Calculated properties

PBE gives the lanthanum yttrium cobalt phosphide LaYCo₄P₄ (space group C2/m) (biaxially strained by -2% in the (001) plane) a lattice constant a of 10.21 Å, a lattice constant b of 3.822 Å, a lattice constant c of 7.873 Å, a density of 6.836 g/cm³, a mean distance to the nearest neighbour of 2.381 Å and a shortest distance from Co to its first shell of neighbours of 2.221 Å. PBE predicts that gamma-MoC (space group P-6m2) has a lattice constant a of 2.918 Å, a lattice constant c of 2.826 Å, a density of 8.603 g/cm³, a mean distance to the nearest neighbour of 2.199 Å, a shortest distance from Mo to its first shell of neighbours of 2.199 Å and a longest distance from Mo to its first shell of neighbours of 2.199 Å. Experimentally, it has a = 2.898, c = 2.809 Å (γ, x-ray diffraction) and a density of 8.7 g/cm³ (γ, hexagonal). PBEsol predicts that MgZnSn2O6 (space group R3) (-2.4% biaxial strain in the (0001) plane) has a lattice constant a of 5.164 Å, a lattice constant c of 14.39 Å, a density of 6.340 g/cm³, a mean distance to the nearest neighbour of 2.017 Å, a shortest distance from Zn to its first shell of neighbours of 2.012 Å and a longest distance from Zn to its first shell of neighbours of 2.012 Å. PBE+D3(BJ) predicts that the indium vanadium telluride InVTe₄ (space group P2₁/m) (without spin polarization) has a lattice constant a of 6.872 Å, a lattice constant b of 3.603 Å, a lattice constant c of 13.01 Å, a density of 7.100 g/cm³ and a mean distance to the nearest neighbour of 2.768 Å. rev-vdW-DF2 gives Bi₂GeSnTe₅ (space group R3m) (biaxially strained by -2.4% in the (0001) plane) a lattice constant a of 4.247 Å, a lattice constant c of 55.72 Å, a density of 7.139 g/cm³, a mean distance to the nearest neighbour of 3.010 Å, a shortest distance from Te to its first shell of neighbours of 2.849 Å and a longest distance from Te to its first shell of neighbours of 3.285 Å. PBEsol gives γ-O₃W (biaxially strained by +2% in the (001) plane) a lattice constant a of 7.768 Å, a lattice constant b of 7.649 Å, a lattice constant c of 7.512 Å, a density of 6.900 g/cm³, a mean distance to the nearest neighbour of 1.816 Å and a shortest distance from O to its first shell of neighbours of 1.791 Å. Experiment gives O3W (monoclinic, P21/c) a = 7.297, b = 7.528, c = 7.68 Å (powder, P21/n setting, XRD Rietveld refinement, on the paper's own axes). Experiment gives unstrained O3W (P21/c) a density of 7.13 g/cm³. r²SCAN predicts that the Ti-W-Al compound TiWAl₆ (space group C2/m) has a lattice constant a of 9.205 Å, a lattice constant b of 3.777 Å, a lattice constant c of 7.628 Å, a density of 5.409 g/cm³, a mean distance to the nearest neighbour of 2.680 Å and a β of the conventional cell of 114.3 °. PBEsol gives KScTi2O6 (space group Pmm2) a lattice constant a of 3.423 Å, a lattice constant b of 7.475 Å, a lattice constant c of 4.808 Å, a density of 3.722 g/cm³, a mean distance to the nearest neighbour of 1.947 Å and a shortest distance from K to its first shell of neighbours of 2.568 Å. r²SCAN predicts that Al2BN3 (space group P3m1) (at 6 GPa) has a lattice constant a of 2.925 Å, a lattice constant c of 14.19 Å, a density of 3.373 g/cm³, a mean distance to the nearest neighbour of 1.706 Å, a shortest distance from N to its first shell of neighbours of 1.509 Å and a longest distance from N to its first shell of neighbours of 1.877 Å. PBE predicts that orthorhombic Ni₃Sb (uniaxial [001] strain of -2%) has a lattice constant a of 4.300 Å, a lattice constant b of 5.393 Å, a lattice constant c of 4.454 Å, a density of 9.578 g/cm³, a mean distance to the nearest neighbour of 2.565 Å and a shortest distance from Ni to its first shell of neighbours of 2.559 Å. Experimentally, Ni3Sb (Pmmn) has a = 4.301, b = 5.35, c = 4.526 Å (diffraction, on the paper's own axes). PBE gives CSi₆Sn (space group P4̄2m) (biaxially strained by -1% in the (001) plane) a lattice constant a of 5.324 Å, a lattice constant c of 5.300 Å, a density of 3.308 g/cm³, a mean distance to the nearest neighbour of 2.167 Å, a shortest distance from Si to its first shell of neighbours of 2.019 Å and a longest distance from Si to its first shell of neighbours of 2.368 Å. PBEsol gives the strontium calcium hafnium oxide SrCaHf₂O₆ (space group P4/mmm) a lattice constant a of 5.769 Å, a lattice constant c of 4.079 Å, a density of 7.104 g/cm³ and a mean distance to the nearest neighbour of 2.208 Å. PBE predicts that the strontium titanium niobium oxide Sr₂TiNbO₆ (space group P4/mmm) (8 GPa) has a lattice constant a of 3.947 Å, a lattice constant c of 7.880 Å, a density of 5.573 g/cm³, a mean distance to the nearest neighbour of 2.114 Å, a shortest distance from Nb to its first shell of neighbours of 1.973 Å and a longest distance from Nb to its first shell of neighbours of 1.988 Å. PBE+D3(BJ) gives Br₂Na₂ORb₂ (space group I4/mmm) a lattice constant a of 5.547 Å, a lattice constant c of 14.30 Å, a density of 2.964 g/cm³ and a mean distance to the nearest neighbour of 2.518 Å. PBEsol gives the Ti-Sn compound Ti₃Sn (space group Fm3̄m) a lattice constant a of 6.517 Å, a density of 6.295 g/cm³ and a mean distance to the nearest neighbour of 2.822 Å. In experiments on Ti3Sn (P63/mmc), the density is 6 g/cm³. PBE+U predicts that maricite-type AgMgO₄V has a lattice constant a of 9.583 Å, a lattice constant b of 6.773 Å and a lattice constant c of 5.379 Å. When it is measured, a = 9.429, b = 6.747, c = 5.336 Å (single crystal, single-crystal X-ray diffraction, on the paper's own axes).